NbCsO₂F₂ (#140); r2SCAN meta-GGA; heat of formation: -3.12 eV atom⁻¹
Hf3AlB8 (P6/mmm); r2SCAN meta-GGA; heat of formation: -0.78 eV atom⁻¹
rhombohedral bismuth iodide; r2SCAN+rVV10; heat of formation: -0.51 eV atom⁻¹; vs experimental value: formation enthalpy -150 kJ/mol, or -0.39 eV per atom (at 298 K)
ZnP₂N₄ (#82); r2SCAN meta-GGA; heat of formation: -0.56 eV atom⁻¹
CuMoTi₂ (#123); r2SCAN meta-GGA; heat of formation: -0.13 eV atom⁻¹
BiSbSeS₃ (#12); r2SCAN+rVV10; heat of formation: -0.29 eV atom⁻¹
Ga₂BeGeN₄ (#7); r2SCAN+rVV10; heat of formation: -0.76 eV atom⁻¹
Sn₃RhCo₃Ge₃Te₆ (#148); r2SCAN meta-GGA; heat of formation: -0.23 eV atom⁻¹